Calculated properties

According to HSE06+D3, CAsF5N2OS2 (P21/c, No. 14) has a cell volume per atom of 14.8 Å^3/atom. When it is measured, the volume is 14.87 Å³/atom (diffraction).
At the HSE06 level, Ta4CrW3N4 (I4mm, No. 107) (under biaxial strain of +3% in the (001) plane) shows a cell volume per atom of 12.5 Å^3/atom.
At the r2SCAN level, SbNO (I212121) shows a cell volume per atom of 20.0 Å^3/atom.
At the PET-OMat-S (machine-learned potential) level, Au3Mg4 (I4/mmm, No. 139) (under biaxial strain of +2.4% in the (110) plane) shows a cell volume per atom of 19.6 Å^3/atom.
According to HSE06, stannite-type Cu2ZnSiTe4 has a cell volume per atom of 26.9 Å^3/atom.
According to r2SCAN+rVV10, Re2MoTe6 (C2/m, No. 12) (pressure: 6 GPa) has a cell volume per atom of 22.5 Å^3/atom.
According to PBEsol, Gd2Co2B3C (P1) (at 6 GPa) has a cell volume per atom of 12.5 Å^3/atom.
According to PBEsol, Mg5Zn (Amm2) (+2% biaxial strain in the (100) plane) has a cell volume per atom of 21.4 Å^3/atom.
According to MACE-MPA-0 (machine-learned potential), Ta5VPd2 (P-4m2, No. 115) has a cell volume per atom of 16.6 Å^3/atom.
According to r2SCAN, InGa2Al4N7 (R3m, No. 160) has a cell volume per atom of 11.4 Å^3/atom.
According to rVV10, C14H26PdO6 (P-1, No. 2) has a cell volume per atom of 8.6 Å^3/atom.
At the PBEsol level, FeSeO (P21/c, No. 14) (pressure: 20 GPa) shows a cell volume per atom of 10.7 Å^3/atom.
At the PET-MAD-S 1.6 (machine-learned potential) level, LiAlSnSe4 (I-4, No. 82) shows a cell volume per atom of 26.7 Å^3/atom.
According to GFN1-xTB (tight binding), MoPd8 (I4/mmm) (-0.75% biaxial strain in the (001) plane) has a cell volume per atom of 16.0 Å^3/atom.
According to PBEsol, CdZnTe2 (Pna21) (-1.2% uniaxial strain along [001]) has a cell volume per atom of 30.5 Å^3/atom.
At the PET-OMat-S (machine-learned potential) level, CoNi5 (Cmmm) shows a cell volume per atom of 10.8 Å^3/atom.
At the vdW-DF-C09 level, bixbyite dimanganese trioxide (Ia-3, No. 206) shows a cell volume per atom of 10.4 Å^3/atom. As measured, it has a volume of 10.48 Å³/atom (diffraction).
At the PBEsol level, Co5Ni3 (Cmmm, No. 65) (+1.5% [100] uniaxial strain) shows a cell volume per atom of 10.4 Å^3/atom.
At the r2SCAN level, Hf5Bi4 (I4/m, No. 87) (under biaxial strain of +0.8% in the (001) plane) shows a cell volume per atom of 26.4 Å^3/atom.
According to rVV10, C14H30Cl2N4O8 (P1) (at 4 GPa) has a cell volume per atom of 7.2 Å^3/atom. In experiments on C14H30Cl2N4O8 (P1) at ambient pressure, the volume is 8.63 Å³/atom (293 K, diffraction).
At the r2SCAN+SOC level, Nb3Ru4Zn (R-3m, No. 166) shows a cell volume per atom of 15.1 Å^3/atom.
According to PET-OMAD-S (machine-learned potential), ordered PbSnSe1.5Te0.5 (P4mm, No. 99) has a cell volume per atom of 28.9 Å^3/atom.
According to PET-MAD-S 1.6 (machine-learned potential), SrAg2Al2 (P4/nmm, No. 129) has a cell volume per atom of 22.1 Å^3/atom.
At the LDA level, wurtzite mercury(II) selenide shows a cell volume per atom of 28.0 Å^3/atom. Measurements on HgSe (F-43m) find a volume of 28.15 Å³/atom (diffraction).